First-principles data

CaPtGeSi2 (No. 107), arsenic-on-germanium substitution (AsGe), substituted fraction x = 1/9
functional: r²SCAN
energy of substitution: -0.17 eV

La6P5S (No. 12), neutral lanthanum vacancy (VLa) (site 2 of 2), 36-site supercell
functional: SG4
N(E) within ~0.4 eV of E_F: 0.226 states/eV per atom

Mg3Cd2ZnTe6 (No. 115), bismuth-on-tellurium substitution (BiTe) (site 2 of 3), substituted fraction x = 1/24
functional: GGA-PBEsol
remark: doubtful
net spin magnetization integrated over the cell: 1 μB
maximum site-projected spin moment: 0.282 μB

AgCuGa4 (No. 123)
functional: r²SCAN
cell volume per atom: 17.5 A^3/atom

NbIr (No. 123), aluminum-on-iridium substitution (AlIr), substituted fraction x = 1/16
functional: r²SCAN
N(E) within ~0.4 eV of E_F: 0.734 states/eV per atom

CeRuAsO (No. 129)
functional: r²SCAN
N(E) within ~0.2 eV of E_F: 0.647 states/eV per atom
near-E_F spin polarization: 66.94 %
maximum site-projected spin moment: 0.682 μB

Ti5Re3 (No. 25)
functional: HSEsol
cell volume per atom: 15.3 A^3/atom

Pt3In (No. 194), neutral indium vacancy (VIn), supercell of 24 atoms, under indium-rich conditions
functional: GGA-PBEsol
energy of formation: 3.28 eV

Sc2Co3Al (No. 194), (10-10) slab, 4.3 Å thick film
functional: GGA-PBEsol
work function φ: 3.33 eV

ordered Pb4SnS4Te0.5Se0.5 (No. 38)
functional: r²SCAN
ΔE_f: -0.60 eV per atom

Sc2ZnVO6 (No. 1), fluorine-on-oxygen substitution (F_O) (site 3 of 6), substituted fraction x = 1/18
functional: r²SCAN
energy of substitution: -0.67 eV

Ga2S2Te (No. 109), antimony-on-tellurium substitution (SbTe), substituted fraction x = 1/8
functional: GGA-PBEsol
remark: doubtful
calculated widest gap in the density of states around E_F: 1.059 eV

Y6Ge2As3Se (No. 2), neutral arsenic on the germanium site (AsGe), 36-atom supercell, referenced to the pure elements
functional: HSE06
remark: doubtful: it includes the strain energy of another functional's geometry
energy of formation: -2.15 eV

AuCu2Zn (No. 25)
functional: HSE12s
calculated E_g: 0.00 eV

Ag8In2Sn (No. 2)
functional: GGA-PBEsol
N(E) within ~0.4 eV of E_F: 0.272 states/eV per atom

CuSO4, chlorine-on-oxygen substitution (ClO) (1-fold site) in a sheet, substituted fraction x = 1/16
functional: HSE06
remark: not the ground state; doubtful
conduction band minimum below the vacuum level: 5.64 eV

SnSeTe (No. 5)
functional: GGA-PBEsol
ΔE_f: -0.17 eV per atom

B5N4P (No. 119), carbon-on-nitrogen substitution (CN) (site 2 of 2), 12.5% C doping
functional: GGA-PBEsol
N(E) within ~0.4 eV of E_F: 0.053 states/eV per atom

Cs2BeO2 (No. 12), (0 1 0) slab, 8.8 Å thick film
functional: HSEsol
calculated lowest direct bandgap: 2.996 eV

NaHgSe (No. 12), (0 1 0) slab, 5.4 Å thick film
functional: LDA
conduction band minimum below the vacuum level: 3.25 eV

ordered MoSe0.75Te1.25 (No. 6), bromine-on-selenium substitution (BrSe) (site 1 of 3), substituted fraction x = 1/6
functional: rev-vdW-DF2
energy of substitution: 0.77 eV

ScZr4 (No. 12), neutral hydrogen in an interstitial position (H_i), 30-site supercell
functional: r²SCAN
maximum host-atom displacement Δr_max: 0.023 angstrom

rock-salt CaO (Fm-3m)
functional: LDA
calculated widest gap in the density of states around E_F: 3.477 eV
calculated HOMO-LUMO gap: 3.477 eV
experiment: band gap 7.0 eV

alpha-ThSi2-type LaGe2, arsenic-on-germanium substitution (AsGe), substituted fraction x = 1/20
functional: LDA
N(E) within ~0.4 eV of E_F: 0.412 states/eV per atom